First-principles data

Al2CoSn in P63/mmc, with the lattice vectors of Mg2CoSn / PBEsol / nearest-neighbor distance averaged over all atoms 2.625 angstrom / average Al-site bond length (11 nearest neighbors) 2.916 angstrom
ordered SnSi2.5Ge0.5C3 in R3m, at 5 GPa / SevenNet-0 (machine-learned potential) / average volume per atom 12.9 A^3/atom
ferberite (FeWO4), +2.25% (001) biaxial strain, out-of-plane dimension fixed / LDA+U / largest local magnetic moment (spin contribution) 3.598 μ_B [expt.: unstrained FeWO4 (P2/c): ordered moment = 4.75 μB (for Fe, 30 K, neutron powder diffraction)]
TiNbCr2N4 in Pmm2, at 4.5 GPa / HSE06 (remark: doubtful) / largest local magnetic moment (spin contribution) 2.682 μ_B
In5AlP6 in Pm, biaxially strained by +1.5% in the (010) plane / TASK / calculated minimum vertical band gap 1.903 eV
Fe2Ni in Immm / PBEsol / Hill-averaged Poisson ratio 0.343 / polycrystalline longitudinal sound velocity 5.887 km/s / transverse sound velocity v_t of the polycrystalline aggregate 2.881 km/s / elastic Debye temperature θ_D 432.7 K [expt.: Fe2Ni (alloy, Fm-3m): Debye temperature = 372.7 K (from elastic constants, from ultrasonic elastic constants at 298 K)]
Co4Ag in R-3m / EAM (force field) (remark: without LO-TO splitting) / highest-frequency Γ mode without LO–TO splitting 298 1/cm
Al6PSb5 in Pmmm, at 3 GPa / LDA / density of electronic states g(E) within roughly 0.4 eV on either side of the Fermi level 0.472 states/eV per atom
La8Au2Ag in C2/m / PET-MAD-S 1.6 (machine-learned potential) / enthalpy of formation -0.36 eV atom⁻¹
SnHg3S4 in P-43m, +2% biaxial strain in the (001) plane, other dimensions held / r²SCAN (remark: doubtful) / harmonic average of the effective mass of holes over crystal directions 0.992 m₀
alpha-PbO / r2SCAN+rVV10 / harmonic average of the effective mass of holes over crystal directions 2.680 m₀
Mn2Ir3Zn in P4/mmm / WC (remark: not the ground state) / total magnetic moment per atom 0.25 Bohr magnetons per atom
In2Sc3Ga2N7 in I4mm / PBEsol / enthalpy of formation -0.84 eV atom⁻¹
UMn2 in Fd-3m / LDA / calculated band-gap energy 0.00 eV [expt.: band gap = 0 eV (MgCu2 type, metallic, no gap)]
IrCoNi2Si8 in R-3m, at 6 GPa / HSE03 / average volume per atom 12.9 A^3/atom
Zr2Ti2Ge3 in C2/m / BLYP / calculated band-gap energy 0.00 eV
Mo2GaC in P-6m2 / r²SCAN / lattice parameter a 2.915 angstrom / lattice parameter c 7.100 angstrom / ρ_calc 8.698 g/cm3 / nearest-neighbor distance averaged over all atoms 2.316 angstrom / shortest center-to-vertex distance in the Mo coordination polyhedron 2.171 angstrom / maximum first-shell bond length around molybdenum 2.171 angstrom [expt.: Mo2GaC (P63/mmc): density = 8.79 g/cm³ (theoretical density from lattice parameters)]
V2CoNiSi2 in P-4m2, biaxially strained by +0.5% in the (001) plane / mBEEF (remark: doubtful) / spin polarization around the Fermi energy 90.11 %
NbCo6Ti5 in Cmmm / PBEsol / enthalpy of formation -0.34 eV atom⁻¹
FeCo3B4 in Pm / PBEsol / enthalpy of formation -0.46 eV atom⁻¹
Ag2SbGaSe4 in Aem2 / r2SCAN+D4 (remark: doubtful: it includes the strain energy of another functional's geometry) / enthalpy of formation -0.24 eV atom⁻¹
LaCoPb6 in P4/mmm / r²SCAN / ρ_calc 10.13 g/cm3 / nearest-neighbor distance averaged over all atoms 2.974 angstrom / lattice parameter a 4.640 angstrom / lattice parameter c 10.97 angstrom / average Pb-site bond length (first coordination sphere) 3.194 angstrom
Li in Fm-3m / GW (G0W0 from PBE) / density of electronic states g(E) within roughly 0.2 eV on either side of the Fermi level 0.511 states/eV per atom / average Fermi velocity 7.734 10⁵ m/s
Sc2GeTe in P63/mmc / r²SCAN / lattice parameter a 4.024 angstrom / lattice parameter c 13.40 angstrom / ρ_calc 5.129 g/cm3 / nearest-neighbor distance averaged over all atoms 2.803 angstrom